Task: estimate the MS-B86bl result for trigonal In3Al3P5Sb in P3m1.
Answer: atomic volume 24.7 A^3/atom

Q: What does HSE06 give for orthorhombic MoPt5 in Cmmm?
A: The frequency of the lowest Γ-point optical mode (negative values denote imaginary frequencies) is 91.13 cm-1.

Q: What does HISS give for monoclinic K2Li2PtO4 in C2/m?
A: The calculated min. direct gap is 4.204 eV.

Q: What does vdW-DF3-opt2 give for NbCu in P4/mmm (on the lattice of NbPt)?
A: The density of states within about 0.2 eV of the Fermi energy is 0.968 states/eV per atom and the average vF is 4.809 10⁵ m/s.

Task: estimate the rVV10 result for cinnabar-type HgSe (+1.5% equibiaxial strain in (11-20)) (remark: without LO-TO splitting).
Answer: highest optical phonon frequency at Γ 199 cm-1
As measured, unstrained HgSe (F-43m) has a highest zone-centre phonon of 133 cm⁻¹ (90 K, Raman scattering).

Q: What does LDA give for MgAu2Al in P63/mmc?
A: The density of states within about 0.2 eV of the Fermi energy is 0.206 states/eV per atom.

Task: estimate the TASK result for rhombohedral InB3As2Sb2 in R3m.
Answer: density of states within about 0.2 eV of the Fermi energy 0.022 states/eV per atom

Q: What does HSE06 give for orthorhombic Sr2Ni2Si5Ge in Amm2 (under 2 GPa)?
A: The density of states within about 0.2 eV of the Fermi energy is 0.248 states/eV per atom.

Task: estimate the r2SCAN result for GdTeCl in P4/nmm.
Answer: Debye temperature derived from elastic moduli 245.9 K

Task: estimate the PBEsol result for LiNbO3-type MgTiO3.
Answer: Debye temperature derived from elastic moduli 709.2 K
When MgTiO3 (R-3) is measured, the Debye temperature is 687 K (from elastic constants, from the density and sound velocities measured by Liebermann).

Task: estimate the HSE06 result for orthorhombic BaSr3O8 in Imm2.
Answer: E_f -1.87 eV/atom

Task: estimate the PBEsol result for rhombohedral InGa2BAs4 in R3m.
Answer: Debye temperature derived from elastic moduli 319.6 K

Q: What does PBEsol give for triclinic Rb2ScInIBr5 in P1?
A: The atomic volume is 36.4 A^3/atom.

Q: What does PET-OMAD-S (machine-learned potential) give for rhombohedral Ti2SnN in R-3m?
A: The atomic volume is 14.1 A^3/atom.

Q: What does HSE06 give for triclinic RbLi2InBr5Cl in P1 (remark: doubtful: it includes the strain energy of another functional's geometry)?
A: The E_mix (ref. RbLi2InCl6 and RbLi2InBr6, both R-3) is 1.042 meV per atom.

Task: estimate the r2SCAN result for monoclinic Cu2CdGeTeSSe2 in Cm.
Answer: E_f -0.39 eV/atom

Task: estimate the WC result for rhombohedral BaPdZnGa in R3m.
Answer: density of states within about 0.2 eV of the Fermi energy 0.536 states/eV per atom and average vF 5.497 10⁵ m/s

Task: estimate the r2SCAN result for orthorhombic Pb3ZnSeTe3 in Amm2.
Answer: cell parameter a 4.463 Å, lattice constant b 12.07 Å, unit cell dimension c 9.834 Å, density 7.198 g/cm^3, mean distance to the closest neighbouring atom 2.807 Å and average bond length from Pb to its 2 closest atoms 2.965 Å

Task: estimate the DD-r²SCANH result for tetragonal Ca4AsSe2Cl in I4/mmm (with the lattice vectors of Ca4AsS2Cl).
Answer: calculated min. direct gap 2.455 eV

Q: What does r2SCAN give for PdAu4Sn in P-1?
A: The atomic volume is 17.8 A^3/atom.

Q: What does r²SCAN+D3(BJ)-ATM give for triclinic Ca2V2O7 in P-1 (+1% equibiaxial strain in (001))?
A: The average ε∞ is 3.751 and the long-wavelength refractive index n∞ averaged over polarisation directions is 1.937.

Q: What does AM05 give for Sr3SiO5 in P-43m (remark: doubtful: it includes the strain energy of another functional's geometry)?
A: The E_f is -2.96 eV/atom.

Q: What does PBEsol give for rhombohedral KInC2O6 in R-3 (+0.8% equibiaxial strain in (0001))?
A: The atomic volume is 13.3 A^3/atom.

Task: estimate the PBEsol result for tetragonal ZnBeSi2As4 in I-4 (remark: doubtful).
Answer: average ε∞ 11.93, κl,avg (300 K) 34.52 W/(m·K), 300 K lattice thermal conductivity (LTC) transverse to the c axis 35.22 W/(m·K), c-axis lattice thermal conductivity at 300 K 33.11 W/(m·K), mean κ_lat of the monoisotopic crystal at T = 300 K 36.19 W/(m·K) and long-wavelength refractive index n∞ averaged over polarisation directions 3.454

Task: estimate the HSE06 result for monoclinic CdN6 in C2.
Answer: calculated min. direct gap 3.480 eV

Task: estimate the HSEsol result for tetragonal InScCu2O2Te2 in P4mm (under 15 GPa).
Answer: calculated energy band gap 0.00 eV

Q: What does r2SCAN give for orthorhombic Ca6Ni3PdRh2 in Immm?
A: The E_f is -0.14 eV/atom.

Q: What does r2SCAN give for rhombohedral MgSc2SnO6 in R3 (under 12 GPa)?
A: The ΔV/V0 is -6.025 %.

Q: What does HSE06 give for tetragonal In2Te5 in I4/m (-1.5% equibiaxial strain in (001)) (remark: without LO-TO splitting)?
A: The highest optical phonon frequency at Γ is 194 cm-1.

Task: estimate the HSE06 result for hexagonal Nb3W3Ge2Si in P-62m.
Answer: calculated energy band gap 0.00 eV

Q: What does PBEsol+DMFT give for cubic Laves phase NbCo2 (+1% equibiaxial strain in (001))?
A: The maximum dynamically screened moment of a d shell in the paramagnetic state is 0.268 Bohr magnetons, the maximum instantaneous local moment of a d shell is 1.756 Bohr magnetons and the quasi-particle mass in units of the bare band mass is 1.417.

Task: estimate the sX-LDA result for hexagonal Al3PAs2 in P6_3mc (uniaxially strained by -1% along [1-100]).
Answer: calculated energy band gap 1.83 eV